Calculated properties

La4O12Ti3 (space group No. 148), Au atom occupying a Ti lattice site (site 1 of 2), 1/6 substitution
functional: HSE06
calculated max. energy gap near E_F: 1.802 eV
calculated occupied-unoccupied gap: 1.802 eV
total magnetic moment per cell: 1 μ_B
largest single-site spin moment (m_max): 0.376 μ_B
experiment: undoped La4O12Ti3 (R-3): band gap = 3.95 eV (powder, diffuse reflectance onset)

orthorhombic perovskite CaCrO3, (001) face, film 10.5 angstroms in thickness
functional: r2SCAN+rVV10
remark: not the ground state
magnetic moment per atom: 0.40 μ_B/atom

ordered Sr0.5Ca0.5Ga2 (space group No. 216), neutral missing Sr atom, 48-atom simulation cell, with respect to the elemental phases
functional: PBEsol+D3(BJ)
remark: doubtful: it includes the strain energy of another functional's geometry
energy of formation: 2.36 eV

AgPdSn4 (space group No. 123), (101) face, film 7.6 angstroms in thickness
functional: r2SCAN+SOC
remark: doubtful: it includes the strain energy of another functional's geometry
γ_surf: 0.45 J/m^2

ErSCl (space group Pmmn)
functional: r2SCAN+D3(BJ)
calculated band gap E_g: 0.71 eV

MnPd6PtRh (space group No. 8)
functional: PBEsol
remark: not the ground state
E_form: -0.07 eV atom⁻¹

Cd2Hg3S3Se2 (space group Imm2), (010) surface, 4.2 Å film
functional: r2SCAN+D3(BJ)-ATM
γ_surf: 0.32 J/m^2

Co2Si2W (space group No. 139)
functional: PBEsol
average volume per atom: 12.1 Å³ per atom

ordered In0.5Ga0.25Al0.25P0.5As0.5 (space group No. 5)
functional: PBEsol
average volume per atom: 23.9 Å³ per atom

CuHf4Zn3 (space group No. 123), (110) face, film 4.6 angstroms in thickness
functional: r2SCAN
remark: doubtful
mean density of states in a window of roughly ±0.2 eV centred on E_F: 0.858 states/eV per atom

Co3Fe13 (space group No. 123)
functional: r2SCAN+rVV10
average volume per atom: 11.4 Å³ per atom

La3Sb (space group No. 221), Ga atom occupying a Sb lattice site, 1/8 substitution
functional: PBEsol
mean density of states in a window of roughly ±0.4 eV centred on E_F: 1.149 states/eV per atom

In2Zn4Zr3 (space group No. 12), (010) face, film 4.4 angstroms in thickness
functional: HSE06
calculated band gap E_g: 0.00 eV

CLaSc (space group No. 59), neutral Sc self-interstitial, 36-atom simulation cell, with respect to the elemental phases
functional: MACE-MPA-0 (machine-learned potential)
energy of formation: 1.34 eV

K2O7W2 (space group No. 14), (010) face, film 6.9 angstroms in thickness
functional: r2SCAN
electron affinity χ: 3.11 eV

AlAs2B2P (space group No. 44)
functional: PBEsol
remark: without LO-TO splitting
maximum zone-center phonon frequency (no LO-TO splitting): 708 1/cm